Q: What does HSE06 hybrid DFT give for Pd3Te2 (010) (Ibam) (5.5-Å-thick slab) (remark: doubtful: it includes the strain energy of another functional's geometry)?
A: The specific surface energy is 0.45 J m-2.

Task: estimate the SevenNet-l3i5 (machine-learned potential) result for CrFeRu2Ta2 (C2/m).
Answer: cell volume per atom 14.5 Å^3/atom

Q: What does HSE06 hybrid DFT give for HfP3Y2 (110) (I4/mmm) (13.6-Å-thick slab)?
A: The work function is 3.32 eV.

Q: What does MS-PBEl give for substitutional tellurium on the selenium site (site 1 of 3) in Cr7Se8 (C2/m) (site fraction 1/16) (remark: doubtful: it includes the strain energy of another functional's geometry)?
A: The energy of substitution is 0.89 eV.

Q: What does DFT (PBEsol) give for Co2AgAl (P3m1)?
A: The elastic modulus C12 is 139.9 GPa, the elastic modulus C13 is 94.42 GPa, the elastic modulus C33 is 266.4 GPa, the elastic modulus C44 is 57.92 GPa, the max. atomic spin moment m_s is 1.831 μB and the VRH Poisson's ratio is 0.335.

Task: estimate the vdW-DF3-opt1 result for In3Te2 (11-20) (R-3m) (4.3-Å-thick slab) (remark: doubtful: it includes the strain energy of another functional's geometry).
Answer: specific surface energy 0.40 J m-2

Task: estimate the HSE06 hybrid DFT result for a neutral zinc antisite on the ruthenium site in RhRuTiZn (P4mm) (32-atom host supercell, chemical potentials taken from the elemental phases) (remark: doubtful: it includes the strain energy of another functional's geometry).
Answer: defect formation enthalpy ΔH_f 0.22 eV

Task: estimate the DFT (PBEsol) result for a neutral gallium vacancy (site 4 of 5) in a sheet of Ga5InSe5Te (periodic cell with 36 atoms).
Answer: total magnetic moment per cell 1 μB and max. atomic spin moment m_s 0.159 μB

Q: What does DFT-LDA give for substitutional calcium on the indium site in InSiTe3 (P-31m) (site fraction 1/6) (remark: doubtful: it includes the strain energy of another functional's geometry)?
A: The energy of substitution is -1.94 eV.

Task: estimate the DFT (PBEsol) result for a neutral Al vacancy in YTaAl (P4/nmm) (24-atom cell).
Answer: DOS within ~0.4 eV of E_F 0.996 states/eV per atom

Task: estimate the HSE06 hybrid DFT result for substitutional tin on the zinc site in kesterite-type Cu2GeTe4Zn (site fraction 1/4).
Answer: calculated maximum gap around the Fermi energy 0.262 eV and calculated energy separation between the highest filled and lowest empty states 0.000 eV

Q: What does r2SCAN meta-GGA give for tetragonal zircon BiVO4 (I41/amd)?
A: The cell volume per atom is 14.3 Å^3/atom.
As measured, BiVO4 (I41/amd) has a volume of 14.63 Å³/atom (diffraction).